Computed values

Compound	Symmetry	System	experiment	Functional	Remark	Result
Cd6Te4SSe	Cm	-	-	Stillinger-Weber (force field)	-	G_VRH 23.35 GPa; VRH Young's modulus 60.01 GPa; ω_max(Γ) of the simulation cell 344.2 cm-1; ΔH_mix relative to Cd6S5Se (Cm) and Cd6Te5Se (Cm) 12.89 meV/atom
Si4GeC3	P-43m, #215	neutral vacancy on the germanium sublattice, 32 atoms per supercell, pure elements as reference	-	PET-OMat-S (machine-learned potential)	-	defect formation energy 1.1 eV
Nb2SrLi2O7	Cmcm, #63	-	a = 18.007, b = 5.598, c = 5.592 Å (diffraction, on the paper's own axes)	DFT-PBE	-	unit-cell parameter a 18.24 Å; cell length b 5.633 Å; unit-cell parameter c 5.622 Å
In2GaAlP4	P3m1	neutral P vacancy (next to 3 Al and 1 In), 32-atom cell	-	DFT-PBE	doubtful: the moment doesn't fit the electron count, so bands are partly filled on this k-mesh	net magnetic moment of the simulation cell (spin only) 0.772 Bohr magnetons; maximum atom-resolved spin moment 0.046 Bohr magnetons
NbBiTe4	Imma, #74	(110) slab, 5.7 Å slab	-	AM05	-	ionization potential (IP) 4.5 eV
Cu6Ni	C2/m, #12	(100) slab, 8.4 Å slab	-	DFT-PBE	-	average nearest-neighbor distance 2.493 Å; height difference between the highest and lowest nuclei in the film 7.568 Å; shortest nearest-neighbor distance 2.460 Å
α-quartz silicon(IV) oxide	P3121, #152	(0001) slab, 16.4 Å slab	SiO2 (amorphous): ionisation energy = 9.4 eV	DFT-PBEsol	-	ionization potential (IP) 8.4 eV
AlMg3Si8	R-3m, #166	-	-	PET-OMat-S (machine-learned potential)	doubtful: the cell and its end members may not have kept one structure	ΔH_mix relative to MgSi2 (R-3m) and AlSi2 (R-3m) 15.03 meV/atom
SnGe2WO8	Cmm2, #35	gallium atom occupying a germanium lattice site (site 2 of 2), 1 in every 4 substituted	-	DFT-PBEsol	-	DOS within ~0.4 eV of EF 0.211 states/eV per atom
vulcanite (cupric telluride)	-	-	-	PBE+D3(BJ)	-	DOS within ~0.2 eV of EF 0.345 states/eV per atom; average Fermi velocity 7.101 10⁵ m/s
4H-stannic sulfide	-	2D sheet, 4-layer	SnS2 (P-3m1): electron affinity = 4.24 eV	PBE+D3(BJ)	doubtful	electron affinity (EA) 5.3 eV
Ti2HfC3	P-3m1, #164	(10-10) slab, 5.5 Å slab	-	DFT-PBE	-	surface energy γ 4.0 J m-2